Computed values

We ran MACE-MPA-0 (machine-learned potential) on ZrCaSi2 (space group Amm2, no. 38) and found that its average volume per atom is 19.9 Å3/atom. We ran SevenNet-l3i5 (machine-learned potential) on Bi5SbAs6 (space group Cm, no. 8) and found that its average volume per atom is 30.0 Å3/atom. When Au is calculated with PBEsol+D3(BJ), the average volume per atom is 16.4 Å3/atom. In experiments on it, the volume is 16.88 Å³/atom (293 K, diffraction). When Bi3SbTe6 (space group Pm, no. 6) is calculated with MACE-MPA-0+D3(BJ) (machine-learned potential), the average volume per atom is 33.3 Å3/atom. When AlGa3Sb2As2 (space group Pm, no. 6) is calculated with optB88-vdW, the average volume per atom is 26.9 Å3/atom. When MoSSe (space group P63mc) is calculated with LDA, the average volume per atom is 18.2 Å3/atom. When NbTaLi2O6 (space group R3, no. 146) is calculated with PBE, the average volume per atom is 10.8 Å3/atom. When PtNiZr2Ge2 (space group P-4m2, no. 115) is calculated with r2SCAN, the average volume per atom is 18.2 Å3/atom.